DFT results

formula & space group & case & measured & method & remark & result \\
\hline
Be2Bi3PSi2 & C2, No. 5 & - & - & r2SCAN & - & ΔEf 0.15 eV per atom \\
Lu3Ni2O6 (lutetium nickel oxide) & I4/mmm, No. 139 & - & - & PBEsol & - & volume 11.2 Å^3/atom \\
Sr3Ga3Ge2SbO14 & P321 & - & - & r2SCAN & - & low-frequency dielectric constant 13.1 \\
Mg2CaI6 (magnesium calcium iodide) & C2/m, No. 12 & - & - & SCAN0 & - & computed lowest direct band-gap energy E_dir 5.625 eV \\
Sc-Ga compound Sc2Ga & I4/mmm, No. 139 & - & - & HSE06 & - & volume 20.9 Å^3/atom \\
LaPt4Al3 & R-3m & - & - & PET-OMat-S (machine-learned potential) & without LO-TO splitting & highest Γ-point phonon frequency 337 cm^-1 \\
CdAlAsS & R3m & - & - & TASK & - & electron effective mass 0.21 m₀ \\
Mo-Pt compound MoPt & P4/mmm, No. 123 & - & - & HSE06 & - & DOS near EF (about ±0.2 eV) 0.565 states/eV per atom; avg. Fermi velocity vF 6.511 10⁵ m/s \\
NaO4RbSe & I-4, No. 82 & - & - & r2SCAN & - & ΔEf -1.49 eV per atom \\
K2NaN9 (potassium sodium nitride) & C2/m, No. 12 & - & - & HSE06 & - & computed band gap 5.53 eV \\
Mg-Ti-Rh-Ga compound MgTiRhGa & F-43m, No. 216 & - & - & LAK & - & computed lowest direct band-gap energy E_dir 1.485 eV \\
Na2LaBiS4 & P2/m & - & - & OFR2 & doubtful & electron effective mass 0.41 m₀ \\
Cd2Hg2SeTe3 & Pmm2, No. 25 & - & - & PBE0 & - & volume 33.6 Å^3/atom \\
hexagonal zinc telluride & P63mc, No. 186 & +2.4% (0001) biaxial strain & unstrained ZnTe (F-43m): electron mobility 340 cm²/(V s) (298 K); unstrained ZnTe (zinc blende, F-43m): hole mobility 100 cm²/(V s) (approximate) & PBEsol on HSE06 bands+SOC & - & isotropic average of the electron mobility at T = 300 K 574.1 cm²/(V s); average electron mobility in the strained plane at 300 K 608.7 cm²/(V s); electron mobility μe normal to the strain plane at 300 K 504.8 cm²/(V s); Tr(μh)/3 at T = 300 K 116.3 cm²/(V s); average hole mobility in the strained plane at 300 K 82.10 cm²/(V s); hole mobility perpendicular to the strained plane at 300 K 184.6 cm²/(V s) \\
Ag2MgHgF6 (silver magnesium mercury fluoride) & R3, No. 146 & with the lattice vectors of Na2MgHgF6 & - & GW (G0W0@PBEsol) & - & computed lowest direct band-gap energy E_dir 3.637 eV \\
CrP & I41md & - & - & PBEsol+SOC & - & DOS near EF (about ±0.2 eV) 0.965 states/eV per atom \\
MoP (molybdenum phosphide) & P-6m2, No. 187 & - & - & MS0 & - & ρλ perpendicular to the c-axis 12.99 10⁻¹⁶ Ω m²; ρ0 × λ (∥ c) 9.274 10⁻¹⁶ Ω m² \\
Mo-Pt compound Mo3Pt & P2/m, No. 10 & - & Mo3Pt (A15, Pm-3n): band gap 0 eV (a metal, no gap) & optB88-vdW & - & computed band gap 0.00 eV \\
AlAsB2P2 & I-4m2, No. 119 & +2% (001) biaxial strain, out-of-plane dimension fixed & - & LDA & - & computed band gap 0.59 eV \\
Pd-Cu-Zn compound Pd3CuZn2 & P4/mmm, No. 123 & - & - & HSE12s & - & volume 13.9 Å^3/atom \\
Zr-Mo compound Zr2Mo & P-3m1, No. 164 & - & - & BEEF-vdW & - & DOS near EF (about ±0.2 eV) 1.324 states/eV per atom \\
YAgSe2 (yttrium silver selenide) & C2/m, No. 12 & - & - & r2SCAN & doubtful & electron effective mass 0.83 m₀ \\
SrHg2In2 & I4/mmm & - & - & PET-OMAD-S (machine-learned potential) & - & ΔEf -0.40 eV per atom \\
MgGeO3 (magnesium metagermanate) & P21/m, No. 11 & +2.4% (001) biaxial strain & unstrained MgGeO3 (R-3): highest zone-centre phonon 722 cm⁻¹ (powder, Raman and infrared spectroscopy) & SevenNet-0+D3(BJ) (machine-learned potential) & without LO-TO splitting & highest Γ-point phonon frequency 814 cm^-1 \\
AlGaO3SZn & P1, No. 1 & - & - & r2SCAN & - & highest zone-center phonon frequency of the computed cell 741.9 cm^-1; excess enthalpy over a mechanical mixture of I-4 ZnGaAlS4 and I-4 ZnGaAlO4 24.26 meV per atom \\
Cd3ClI2P & Pm, No. 6 & - & - & r2SCAN & - & lowest Γ-point phonon frequency excluding acoustic modes (imaginary reported as negative) 25.64 cm^-1; ε∞ (isotropic average) 4.674; orientationally averaged refractive index in the long-wavelength limit 2.162 \\
Au-Zr-Al compound Au2ZrAl & P4/mmm, No. 123 & with the lattice vectors of Au2AgAl & - & HISS & - & computed band gap 0.00 eV \\
C2CdNiO6 & R-3, No. 148 & +1% (0001) biaxial strain & - & r2SCAN & - & lowest Γ-point phonon frequency excluding acoustic modes (imaginary reported as negative) 138.7 cm^-1 \\
Ti-Mo-Cu-Ni compound Ti3MoCuNi & I4/mmm, No. 139 & +1% (110) biaxial strain & - & PBEsol & without LO-TO splitting & highest Γ-point phonon frequency 285 cm^-1 \\
Rb2ZnSnTe4 (rubidium zinc tin telluride) & I-42m, No. 121 & - & - & DD-PBE0 & - & computed band gap 1.65 eV \\
La2BiO2 & I4/mmm & +2.25% shear strain between [001] and [100] & - & HSE06 & - & DOS near EF (about ±0.2 eV) 0.126 states/eV per atom; strain-induced change in total energy 0.828 meV per atom; shear stress τ 0.501 GPa \\
PbTe2 (lead telluride) & I4/mcm, No. 140 & - & - & HSE06 & - & volume 33.3 Å^3/atom \\